Simulation summary

Crystal & Space group & Case & Theory & Remark & Result & expt. \\
\hline
Mg2IrAl3 & P63/mmc & neutral Al-on-Mg antisite, 36-atom cell, from the pure elements & HSE & doubtful: it includes the strain energy of another functional's geometry & formation energy 0.44 eV & - \\
Au4In7Bi & P-43m, no. 215 & cadmium substituting for indium (Cd_{In}) (site 1 of 3), 1 in 14 & PBEsol+SOC & - & substitution energy 0.03 eV & - \\
ScRh2Si2(100) & I4/mmm, no. 139 & 3.9 Å film & MGGAC & - & work function 4.73 eV & - \\
CaAu2In2 & P-1, no. 2 & thallium substituting for indium (Tl_{In}) (5-fold site), 1 in 12 & r²SCAN & - & substitution energy 0.57 eV & - \\
HfPo & P63/mmc & (11-20) surface, 7.4 Å film & HSE & - & work function 3.61 eV & - \\
FeNiSb6 & C2/m, no. 12 & neutral missing antimony atom (v_{Sb}) (site 4 of 4), 32-atom cell, from the pure elements & r²SCAN & - & formation energy 2.80 eV & - \\
BaRh2In(10-10) & P6_3/mmc, no. 194 & 8.0 Å film & HISS & - & work function 2.79 eV & - \\
Pd7AlGe2(100) & I4/mmm, no. 139 & 4.0 Å film & HISS & doubtful: it includes the strain energy of another functional's geometry & surface energy 1.29 J/m² & - \\
YPd2Sb & P63/mmc & - & GGA-PBEsol & - & bulk modulus 121 GPa & - \\
Ga4AlP4Sb & Cm, no. 8 & - & ωB97X & - & calculated band gap 4.98 eV & - \\
InAu2Sb(100) & Pmmn, no. 59 & 4.3 Å film & GGA-PBEsol & - & density of states within about 0.2 eV of the Fermi level 0.758 states/eV per atom & - \\
Mn3Fe6Pt2Pd & Pmm2, no. 25 & iridium substituting for platinum (Ir_{Pt}) (next to 6 Fe, 6 Mn, 1 Pd and 1 Pt), 1 in 4 & GGA-PBEsol & - & substitution energy 0.22 eV & - \\
KUO3 & Pm-3m, no. 221 & - & GGA-PBEsol & - & lattice constant a 4.285 Å; density 6.862 g/cm³; mean distance to the nearest neighbour 2.320 Å; mean distance from K to its 12 nearest neighbours 3.030 Å & a = 4.293 Å (powder, diffraction) \\
Mg2CdZn2Se5 & R3m & - & SevenNet-0 (machine-learned potential) & without LO-TO splitting & highest zone-center phonon 290 cm⁻¹ & - \\
Rh2InSi & P4/mmm, no. 123 & tin substituting for indium (Sn_{In}), 1 in 8 & r²SCAN & - & density of states within about 0.4 eV of the Fermi level 0.334 states/eV per atom & - \\
Pt2PdGe4(11-20) & R-3m, no. 166 & 4.0 Å film & r²SCAN & - & work function 4.67 eV & - \\